Calculated properties

| formula | symmetry | case | functional | calculated band gap Eg [eV] | observed |
|---|---|---|---|---|---|
| thiourea (thiocarbamide) | Pnma | at 4.5 GPa | DD-RSH-CAM | 5.5 | - |
| C13H10N4O5 | C2 | -3% biaxial strain in the (010) plane | HISS | 3.3 | - |
| MgSn₅O₆ | P4mm | +2% biaxial strain in the (001) plane | LDA | 0.8 | - |
| C₂H₆O₆ | P2₁/c | - | DD-RSH-CAM | 8.5 | - |
| ferric antimonate | I4₁md | - | r2SCAN+rVV10 | 1.2 | - |
| HfCoSi | Pnma | +3.6% shear strain between [001] and [100] | PBEsol+DMFT | 0.0 | - |
| GaBPAs | R3m | -1.2% biaxial strain in the (0001) plane | DD-RSH-CAM | 1.2 | - |
| Hf₃VRh₄ | I4/mmm | on the lattice of Nb3VRh4 | HISS | 0.0 | - |
| beta-tellurium(VI) oxide | - | -2.4% uniaxial strain along [0001] | r2SCAN | 2.1 | unstrained TeO3 (VF3-type rhombohedral (phase I, beta-TeO3), R-3c): band gap 3.25 eV (powder) |
| C₁₀H₁₈Br₂N₄S₂Sn | P1̄ | at 0.5 GPa | HSE06+D3(BJ) | 4.5 | - |
| Cd2AlIn3O8 | R-3m | - | HSE06 | 2.7 | - |
| SrCaPd₂CuGe₃ | P1 | -1% uniaxial strain along [001] | HSE06 | 0.0 | - |